PET-OMat-S (machine-learned potential) gives ordered HgS0.5Se0.5 (R3m) a volume of 29 Å³/atom. EAM (force field) gives AgZr2 (Fmmm) (remark: doubtful: it relaxed to a cell whose proportions differ from the given one's by over 8%) a volume of 21 Å³/atom. In experiments on AgZr2 (I4/mmm), the volume is 21.08 Å³/atom (diffraction). r2SCAN predicts that PbSn2Se3 (P-3m1) has a volume of 28 Å³/atom. PBE gives Nb3Te4 (P63/m) (-3% uniaxial strain along [1-100]) a volume of 26 Å³/atom. As measured, unstrained Nb3Te4 (P63/m) has a volume of 25.69 Å³/atom (diffraction). PBEsol gives ZnSe a volume of 22 Å³/atom. As measured, it has a volume of 22.76 Å³/atom (diffraction). LDA predicts that CdIn2GeO6 (P-6m2) (at 5 GPa) has a volume of 12 Å³/atom. PBE predicts that Ni6Si2Ge (P-6) has a volume of 12 Å³/atom. r2SCAN+D4 gives In2GaN3 (P3m1) a volume of 14 Å³/atom. PBE predicts that PbPdO2 (Imma) has a volume of 16 Å³/atom. As measured, it has a volume of 15.05 Å³/atom (diffraction). PBEsol predicts that HfSi5N8 (R-3m) has a volume of 9 Å³/atom. PET-OMat-S (machine-learned potential) gives Cd3ZnSe4 (P3m1) a volume of 28 Å³/atom. PBEsol predicts that VSi5C6 (P-4m2) has a volume of 11 Å³/atom. r2SCAN gives ordered In0.5Al0.5As0.75P0.25 (Pmm2) a volume of 25 Å³/atom. PBEsol predicts that Mg2CdZnO4 (P3m1) (P3m1 order with 30% unlike pairs) has a volume of 13 Å³/atom. MACE-MPA-0 (machine-learned potential) gives ordered Sr0.5Ba0.5ZrO3 (P4/mmm) a volume of 15 Å³/atom. PBE predicts that ordered GaP0.25As0.25Sb0.5 (P1) (ordered P1 structure with 54% unlike-atom pairs) has a volume of 26 Å³/atom. optB88-vdW gives TaMoS3Se (P3m1) a volume of 20 Å³/atom. Stillinger-Weber (force field) gives ordered CdS0.5Se0.5 (P-4m2) a volume of 26 Å³/atom. GFN1-xTB (tight binding) gives ordered Sn0.2Si0.8C (R3m) ((0001) biaxial strain, ε = +3%) a volume of 12 Å³/atom. PET-OMAD-S (machine-learned potential) predicts that Sc2ZnSi (P4/mmm) (at 1.5 GPa) (remark: doubtful: it relaxed to a cell whose proportions differ from the given one's by over 8%) has a volume of 17 Å³/atom. PBEsol predicts that Pb2SnHfO6 (R3m) has a volume of 14 Å³/atom. rev-vdW-DF2 gives PbBrI (P3m1) ((0001) biaxial strain, ε = +1.6%) a volume of 39 Å³/atom. PBE gives ordered CoGe0.5Si0.5 (P2_1) ((100) biaxial strain, ε = -2.4%) a volume of 11 Å³/atom. RPBE+D3 predicts that GeSSe (P3m1) ((0001) biaxial strain, ε = -2.4%) has a volume of 21 Å³/atom.